Computed values

Ba₂NF [I4₁/amd]; r2SCAN; magnetic moment 0.00 μB/atom
MgAc₂Sb₄ [I4̄m2]; r²SCAN+rVV10; magnetic moment 0.00 μB/atom
Cu2ZrF10 [P-6m2]; r2SCAN; magnetic moment 0.31 μB/atom
ThNH [Pnma]; r²SCANh; magnetic moment 0.00 μB/atom
CaPdSb [P63/mmc]; r2SCAN; magnetic moment 0.00 μB/atom
TcRb₂Br₆ [Fm3̄m]; r²SCAN+rVV10; magnetic moment 0.00 μB/atom
K2LaS4Cl [I-42d]; r2SCAN; magnetic moment 0.00 μB/atom
PCl₈Br [P1]; r²SCAN+D4; magnetic moment 0.00 μB/atom
brownmillerite GaCoSr₂O₅ [Ima2]; r2SCAN (remark: the magnetic order is undecided); magnetic moment 0.00 μB/atom
SnCaBa [Pnma]; r²SCAN+rVV10; magnetic moment 0.00 μB/atom
As2Se2S [P21]; HSE06+D3; magnetic moment 0.00 μB/atom
Na2CoTiO4 [Imma]; r2SCAN; magnetic moment 0.00 μB/atom
HgCdAsI [Pmma]; r²SCAN+rVV10; magnetic moment 0.00 μB/atom
Si₃I₃Cl₅ [P1]; rev-vdW-DF2; magnetic moment 0.00 μB/atom
Th₂SbI₂ [R3̄m]; r2SCAN; magnetic moment 0.00 μB/atom
Ni₂₀Hf₃Si₆ [Fm3̄m]; r2SCAN; magnetic moment 0.00 μB/atom
MnZnF₅ [C2/c]; r²SCAN+U+rVV10; magnetic moment 0.00 μB/atom
AlLaN₂ [I4̄2d]; r²SCAN+rVV10; magnetic moment 0.00 μB/atom
Al₂Pd₅La [I4/mmm]; PBE; magnetic moment 0.00 μB/atom
HfO₂ [I4/mmm]; r2SCAN; magnetic moment 0.00 μB/atom
Bi2Ge5S8 [Cm]; r²SCAN+rVV10; magnetic moment 0.00 μB/atom
Mn₂BaF₈ [P1̄]; r²SCAN+rVV10 (remark: the magnetic order is undecided); magnetic moment 0.73 μB/atom
Ti2WAu [Fm-3m]; r2SCAN; magnetic moment 0.00 μB/atom
Eu₂O₂S [P3̄m1]; r²SCAN+rVV10; magnetic moment 2.40 μB/atom
Sr₅Ge₃ [I4/mcm]; PBE; magnetic moment 0.00 μB/atom
MnCoNiAl [F-43m]; r2SCAN; magnetic moment 1.25 μB/atom; vs expt.: MnCoNiAl (alloy, Pm-3m): saturation moment per atom 1.225 μB (magnetometry)
beta-NaFeO2-type FeLiO₂; PBE; magnetic moment 0.00 μB/atom
Ag3PO4 [C2]; r2SCAN; magnetic moment 0.00 μB/atom
MnLiF₄ [C2/m]; r2SCAN; magnetic moment 0.67 μB/atom
SnBeNa₂S₄ [I4̄]; r2SCAN; magnetic moment 0.00 μB/atom
RhNiCo₄ [P2₁/m]; r2SCAN; magnetic moment 1.50 μB/atom
Be₂Co₅B [I4/mmm]; r2SCAN (remark: the magnetic order is undecided); magnetic moment 0.60 μB/atom